Computed values

Crystal	Symmetry	Theory	Result	experiment
CaZnSi₂O₆ clinopyroxene	-	r²SCAN	clamped-ion dielectric permittivity ε(∞) 3.06; lattice contribution to the static dielectric constant 6.19; refr. index 1.75; optical birefringence 0.039; sub-gap reflectivity R 0.074; electronic polarizability 10.8 Å³ per formula unit	refractive index = 1.72 (powder, at 589 nm, middle principal value, optical microscopy)
SrRhRuO₆	P312	HSE06	clamped-ion dielectric permittivity ε(∞) 9.53; refr. index 3.09; optical birefringence 1.658; sub-gap reflectivity R 0.261; electronic polarizability 21.8 Å³ per formula unit	-